Simulation summary

lanthanum lutetium tantalum oxide (LaLuTa2O8) (space group C2)
functional: LDA
electron effective mass m*: 1.41 m_e

Ca2Sc2O5 (space group Ima2)
functional: GGA-PBE
remark: doubtful
hole effective mass mh* harmonically averaged over directions: 0.875 m_e

ordered SnS0.5Se0.5 (space group Amm2), biaxially strained by -1% in the (001) plane
functional: rev-vdW-DF2
strain energy per atom: 2.149 meV atom⁻¹
avg. in-plane stress (+ = tension): -1.315 GPa

intermetallic CoAgBi4 (space group P21/c)
functional: SevenNet-l3i5 (machine-learned potential)
isotropic shear modulus μ (Hill approximation): 6.43 GPa
Hill-averaged Young's modulus: 18.47 GPa
polycrystalline Poisson's ratio ν (Hill average): 0.436
polycrystalline longitudinal sound velocity: 2.296 km/s
polycrystalline shear wave velocity: 0.774 km/s
θD from the mean sound velocity: 88.65 K

ZnSn3O4 (space group P4mm), on the lattice of CdSn3O4
functional: PBE+D3(BJ)
hole effective mass mh* harmonically averaged over directions: 1.050 m_e

Hg3S2Se (space group C2)
functional: LDA
calculated E_gap: 0.87 eV

zirconium ruthenium silicide (ZrRuSi2) (space group Pmc21)
functional: GGA-PBEsol
V/N: 15.5 Å³/atom

NbGeSb (space group P4/nmm), under uniaxial strain of +3% in the [110] direction
functional: r2SCAN+rVV10
calculated E_gap: 0.00 eV

Ca2OsH6 (space group Fm-3m), +2% biaxial strain in the (110) plane
functional: r²SCAN
V/N: 10.8 Å³/atom

hafnium niobium chromium nitride (Hf2Nb2CrN5) (space group I4/mmm), biaxially strained by -2.4% in the (001) plane
functional: LDA
density of electronic states g(E) within roughly 0.2 eV on either side of the Fermi level: 0.403 states/eV per atom
spin polarization around the Fermi energy: 14.27 %
max. atomic spin moment ms: 2.120 Bohr magnetons

matlockite-type SrFBr (space group P4/nmm), +5.4% shear strain between [001] and [110]
functional: r²SCAN
hole effective mass mh* harmonically averaged over directions: 1.512 m_e
strain energy per atom: 5.795 meV atom⁻¹
shear component of the stress tensor: 1.554 GPa

hafnium tin oxide (HfSn3O8) (space group P2)
functional: SCAN
calculated smallest valence-to-conduction band gap at the same k-point: 2.906 eV

ordered AlP0.5As0.25Sb0.25 (space group Cm)
functional: GGA-PBEsol
incompressibility: 72 GPa

intermetallic La2ScTa (space group Pmm2)
functional: PET-OMat-S (machine-learned potential)
V/N: 26.8 Å³/atom

ordered ZnS0.6Te0.4 (space group R3m)
functional: GGA-PBEsol
unit-cell edge length a: 3.991 Å
lattice constant c: 48.95 Å
volumetric mass density: 5.004 g/cc
average nearest-neighbor distance ⟨dNN⟩: 2.393 Å
minimum distance from Zn to its nearest neighbors: 2.300 Å
maximum first-shell bond length around zinc: 2.623 Å

bcc tantalum metal
functional: GGA-PBE
density of electronic states g(E) within roughly 0.2 eV on either side of the Fermi level: 1.341 states/eV per atom
avg. Fermi velocity vF: 5.911 10⁵ m/s

1T-PtSe2 (space group P-3m1), +1% uniaxial strain along [0001]
functional: PBE+D3(BJ)
density of electronic states g(E) within roughly 0.2 eV on either side of the Fermi level: 0.239 states/eV per atom
avg. Fermi velocity vF: 4.629 10⁵ m/s
strain energy per atom: 0.227 meV atom⁻¹
longitudinal stress in uniaxial tension (+) or compression (−): 0.444 GPa

SnGeSi (space group Imma)
functional: PET-OMat-S (machine-learned potential)
V/N: 26.5 Å³/atom

tungstic oxide (space group Pm-3m), under biaxial strain of +1.6% in the (110) plane, other dimensions fixed
functional: HSEsol
calculated smallest valence-to-conduction band gap at the same k-point: 2.671 eV
measured: unstrained WO3 (P21/c): smallest direct gap = 3.5 eV (direct optical gap, photoelectrochemical)

palladium
functional: SevenNet-0 (machine-learned potential)
incompressibility: 164 GPa
measured: bulk modulus = 180.8 GPa (300 K)

hafnium chromium carbide (Hf3Cr3C4) (space group P3m1)
functional: LDA
remark: doubtful
net spin moment: 0.19 μB per atom

ordered Al0.5In0.5GaS3 (space group R3), uniaxially strained by +3% along [11-20], zero transverse strain
functional: GW (G0W0@PBEsol)
calculated smallest valence-to-conduction band gap at the same k-point: 1.849 eV

Hf3Co3Ge2Si (space group P-62m)
functional: GGA-PBE
N(EF): 0.712 states/eV per atom
spin polarization around the Fermi energy: -9.92 %

EuGeN2 (space group P3m1), under uniaxial strain of +2.4% in the [1-100] direction
functional: r²SCAN
avg. Fermi velocity vF: 1.416 10⁵ m/s
max. atomic spin moment ms: 6.309 Bohr magnetons

NiCo2S4 (space group Fd-3m), +0.8% uniaxial strain along [110]
functional: GGA-PBEsol
volumetric mass density: 5.198 g/cc
average nearest-neighbor distance ⟨dNN⟩: 2.160 Å
minimum distance from S to its nearest neighbors: 2.136 Å
maximum first-shell bond length around sulfur: 2.221 Å
mean strain normal to the load axis: -0.268 %

ordered Ga0.25Al0.75Sb (space group Amm2)
functional: PET-OMat-S (machine-learned potential)
V/N: 30.2 Å³/atom

intermetallic FePtNi3 (space group I4mm), biaxially strained by -2% in the (001) plane
functional: GGA-PBE
net spin moment: 0.96 μB per atom

copper rhodium oxide (CuRh2O4) (space group Fd-3m)
functional: r²SCAN
remark: doubtful: it includes the strain energy of another functional's geometry
E_f: -0.77 eV/atom

TiTaCN (space group P4/mmm), [001], [100] shear strain component = +1.8%
functional: r²SCAN
calculated E_gap: 0.00 eV

ZrGeTe4 (space group Cmc21), under uniaxial strain of -1.2% in the [001] direction
functional: r2SCAN+D3(BJ)
V/N: 29.7 Å³/atom
measured: unstrained ZrGeTe4 (Cmc21): volume = 29.04 Å³/atom (150 K, diffraction)

anti-La2O3-type Mg3Sb2
functional: GGA-PBEsol
V/N: 25.8 Å³/atom
measured: volume = 26.18 Å³/atom (diffraction)

trigonal Te (space group P3121), +2% uniaxial strain along [1-100]
functional: LDA
strain energy per atom: 1.265 meV atom⁻¹
longitudinal stress in uniaxial tension (+) or compression (−): 0.635 GPa